How well do first-principles methods describe Ca2VO4Cl (Pbcm)?

Volume
- calculated, r2SCAN meta-GGA: 15.46 Å³/atom
- lab: 15.56 Å³/atom (diffraction)

Density
- calculated, r2SCAN meta-GGA: 3.09 g/cm³
- lab: 3.06 g/cm³ (spodiosite type, orthorhombic, directly measured density)